DFT results

r²SCAN+rVV10 gives CrPS3 (C2/m) a magnetization M of 0.60 μB/atom. DFT-r2SCAN gives MnNiAs (P-62m) a D_calc of 7.63 g/cm3, a signed distance to the hull of all other phases (positive above) of 18 meV/atom, an atomisation energy per atom of 3.98 eV atom⁻¹ and a total DOS at the Fermi energy of 0.37 per eV per atom. r²SCAN+rVV10 with the gap of HSE06, with independent particles predicts that HgCd3Te4 (I-42m) has an optical constant k of the film at 365 nm of 1.21 and a thin-film refractive index (n) at λ = 365 nm of 2.83. DFT-HSE06 gives Ag2PbGeS4 (Ama2) a calculated electronic band gap of 2.31 eV. When it is measured, the band gap is 1.82 eV (absorption onset).